Simulation summary

According to r2SCAN, Zr36CrGe17N18 (P-6m2) (remark: the magnetic order is undecided) has a maximum magnetic moment on an individual atom of 3.62 Bohr magnetons, a magnetization of 0.04 T, an absolute DOS spin polarization at E_F of 7 % and an energy of the lowest non-ferromagnetic order relative to the ferromagnetic state of 1 meV per magnetic atom.
At the PBEsol level, CeAu2In (Fm-3m) (remark: the magnetic order is undecided) shows a maximum magnetic moment on an individual atom of 0.49 Bohr magnetons, a magnetization of 0.08 T, an absolute DOS spin polarization at E_F of 40 % and an energy of the lowest non-ferromagnetic order relative to the ferromagnetic state of 4 meV per magnetic atom.
According to r2SCAN+rVV10, NiCrTe4 (P2/m) has a maximum magnetic moment on an individual atom of 2.98 Bohr magnetons, a magnetization of 0.00 T, an absolute DOS spin polarization at E_F of 0.00 % and an energy of the lowest non-ferromagnetic order relative to the ferromagnetic state of -25 meV per magnetic atom.
According to r2SCAN, CoNiAl2 (P4/mmm) has a maximum magnetic moment on an individual atom of 0.77 Bohr magnetons, a magnetization of 0.18 T, an absolute DOS spin polarization at E_F of 23 % and an energy of the lowest non-ferromagnetic order relative to the ferromagnetic state of 11 meV per magnetic atom.
At the r2SCAN+rVV10 level, Ag8Hg8NiSb7Se16 (P1) (remark: the magnetic order is undecided) shows a maximum magnetic moment on an individual atom of 1.32 Bohr magnetons, a magnetization of 0.00 T, an absolute DOS spin polarization at E_F of 0.00 % and an energy of the lowest non-ferromagnetic order relative to the ferromagnetic state of -4 meV per magnetic atom.
According to r2SCAN, Rb2RuO4 (Pnma) has a maximum magnetic moment on an individual atom of 0.79 Bohr magnetons, a magnetization of 0.00 T and an energy of the lowest non-ferromagnetic order relative to the ferromagnetic state of -4 meV per magnetic atom.
According to r2SCAN, Hf2CoAl3 (R-3m) has a maximum magnetic moment on an individual atom of 1.37 Bohr magnetons, a magnetization of 0.00 T, an absolute DOS spin polarization at E_F of 0.00 % and an energy of the lowest non-ferromagnetic order relative to the ferromagnetic state of -43 meV per magnetic atom.
At the r2SCAN+U level, Cr8Mo7SbF48 (R-3) shows a maximum magnetic moment on an individual atom of 2.38 Bohr magnetons, a magnetization of 0.04 T and an energy of the lowest non-ferromagnetic order relative to the ferromagnetic state of -8 meV per magnetic atom.
At the r2SCAN level, PrMnSi (P4/nmm) (remark: 4f moments left out) shows a maximum magnetic moment on an individual atom of 3.74 Bohr magnetons, a magnetization of 0.12 T, an absolute DOS spin polarization at E_F of 13 % and an energy of the lowest non-ferromagnetic order relative to the ferromagnetic state of -143 meV per magnetic atom. In the lab, PrMnSi (Pmmn) shows an ordered moment of 2.86 μB (for Mn, 2 K, neutron powder diffraction).
At the r2SCAN level, AgCu24Ti3Mo4Se32 (I-42m) (remark: the magnetic order is undecided) shows a maximum magnetic moment on an individual atom of 0.20 Bohr magnetons, a magnetization of 0.00 T, an absolute DOS spin polarization at E_F of 0.00 % and an energy of the lowest non-ferromagnetic order relative to the ferromagnetic state of -2 meV per magnetic atom.
According to r2SCAN, Ni2GaO4 (Fd-3m) has a maximum magnetic moment on an individual atom of 1.33 Bohr magnetons, a magnetization of 0.51 T, an absolute DOS spin polarization at E_F of 100 % and an energy of the lowest non-ferromagnetic order relative to the ferromagnetic state of 8 meV per magnetic atom.
According to r2SCAN+rVV10, Ti5Pd (P4/mmm) has a maximum magnetic moment on an individual atom of 1.06 Bohr magnetons, a magnetization of 0.00 T, an absolute DOS spin polarization at E_F of 0.00 % and an energy of the lowest non-ferromagnetic order relative to the ferromagnetic state of -53 meV per magnetic atom.